{"compound": "NaO₆Si₂V pyroxene", "method": "r2SCAN", "mean atomic volume [Å³/atom]": 10.7, "measured": "volume = 10.70 Å³/atom (diffraction)"}
{"compound": "tetragonal uranium nitride chloride", "space_group": "P4/nmm", "method": "r2SCAN", "mean atomic volume [Å³/atom]": 18.1, "measured": "volume = 17.97 Å³/atom (diffraction)"}
{"compound": "triclinic CaO₁₃Ti₆", "space_group": "P1̄", "method": "r2SCAN", "mean atomic volume [Å³/atom]": 12.8}
{"compound": "tetragonal Cr₃P", "space_group": "I4̄", "system": "no spin", "method": "PBE", "bulk modulus B0 [GPa]": 241}
{"compound": "orthorhombic As₂Cs₂Ni", "space_group": "Pnma", "method": "r2SCAN", "computed E_gap [eV]": 1.07}
{"compound": "monoclinic KNiO₄Ru", "space_group": "Pm", "method": "HSE06", "computed E_gap [eV]": 1.02}
{"compound": "tetragonal potassium ferrite", "space_group": "I4̄", "method": "r2SCAN+U", "maximum local magnetic moment [μB]": 3.71, "μ_0M_s [T]": 0.10, "ferromagnetic stabilization energy relative to the lowest competing magnetic order [meV per magnetic atom]": -308, "measured": "KFeO2 (Pbca): ordered moment = 3.91 μB (for Fe)"}
{"compound": "hexagonal AgC₂N₂Na", "space_group": "P6₃/mmc", "method": "HSE06", "computed E_gap [eV]": 3.67}
{"compound": "triclinic Bi₂Cl₂F₂O", "space_group": "P1̄", "system": "gap: HSE06, wavelength: 589, thickness: 500", "method": "r2SCAN+rVV10", "computed Kane parameter Ep for the transition across the lowest direct bandgap [eV]": 0.02}
{"compound": "monoclinic CuGaMnS₃", "space_group": "Cm", "method": "r2SCAN", "heat of formation [eV per atom]": -0.82}
{"compound": "LiCr2O4", "space_group": "Pmc21", "method": "r2SCAN", "density [g cm⁻³]": 4.39, "formation energy ΔEcp relative to the most competing phases [meV atom⁻¹]": 3, "cohesion energy [eV per atom]": 5.18, "N(EF) [per eV per atom]": 0.16}
{"compound": "FeIrBr6", "space_group": "P-31c", "method": "r2SCAN+U+rVV10", "spin polarisation of the current along its most favourable direction [%]": 0.0, "maximum altermagnetic spin splitting [eV]": 0.00, "mean altermagnetic band splitting [eV]": 0.000}